* Pd-Au-Ga compound Pd₅Au₂Ga [No. 139]: r2SCAN average volume per atom 15.4 Å3/atom
* cubic antiperovskite Ca₃BiN, (111)-oriented surface, against: InP: band alignment in G0W0 (on r²SCAN's bands) E_vac − E_VBM at the G0W0 level 4.33 eV, electron affinity from one-shot GW 2.94 eV, G0W0 conduction band offset relative to InP 1.59 eV, G0W0 valence band offset (hole barrier) from InP -1.65 eV, lower of the electron and hole barriers from InP (G0W0) -1.65 eV
* Ca-Au compound CaAu₆ [No. 15], (021)-oriented surface: r2SCAN surface formation energy 0.91 J/m^2
* scandium tin telluride (Sc₁₀Sn₃Te₃) [No. 189]: r2SCAN crystal density 5.35 g/cm3, ΔE vs. competing phases 36 meV/atom, energy of cohesion 4.41 eV/atom, DOS at E_F 0.52 per eV per atom
* Ga₁₅PN₁₆ [No. 229]: r²SCANh crystal density 7.22 g/cm3, ΔE vs. competing phases 565 meV/atom
* thorium magnesium carbide (Th₈MgC₅) [No. 12], (201̄)-oriented surface: RPBE RPBE ΔE_ads(*O) -2.711 eV
* ScZr2Sb [Cmcm]: r2SCAN crystal density 6.17 g/cm3, ΔE vs. competing phases 0 meV/atom, energy of cohesion 5.12 eV/atom, DOS at E_F 0.89 per eV per atom
* BeZnSi2P4 [I-4], interstitial S: the study of a defect (r²SCAN, against HSE06's band edges) defect formation energy at mid-gap under the most favorable growth conditions 3.32 eV, ΔE_f of the interstitial (E_F at mid-gap, μ of the pure element) 2.22 eV
* strontium bismuth oxide (SrBi₂O₆) [No. 162]: HSEsol average volume per atom 15.5 Å3/atom; vs observed: volume 15.77 Å³/atom (diffraction)
* zirconium nickel arsenide (Zr₂NiAs₂) [No. 194], (112̄8)-oriented surface, non-spin-polarized: r²SCAN+rVV10 electron work function 3.92 eV
* η-carbide-type Ti₃Zn₃O: r²SCAN+rVV10 formation enthalpy -1.06 eV/atom
* yttrium oxide (Y₆O) [No. 148]: r2SCAN (remark: the magnetic order is undecided) maximum on-site magnetic moment 0.16 Bohr magnetons, saturation magnetisation μ_0M_s 0.23 T, magnitude of the spin polarization at the Fermi level 35 %
* cesium magnesium chloride (Cs₄Mg₃Cl₁₀) [No. 64]: r²SCAN+rVV10 crystal density 3.21 g/cm3, ΔE vs. competing phases 5 meV/atom, energy of cohesion 3.62 eV/atom
* silver zinc gallium selenide (AgZnGaSe₃) [No. 8]: the study of doping limits (r²SCAN, against HSE06's band edges) n-type doping limit below the conduction band minimum 0.194 eV, p-type dopability limit above the valence band edge -0.11 eV
* nickel oxide (Ni₃O₄) [No. 65]: r²SCAN+U+rVV10 total magnetic moment per atom 0.00 μB/atom
* Co3Ir5 [C2/c], dilute Li solute: r2SCAN dilute heat of solution of Li -0.15 eV, E_sol(Li) at the solubility limit 0.64 eV, ΔV_rel(Li) -3.1 Å^3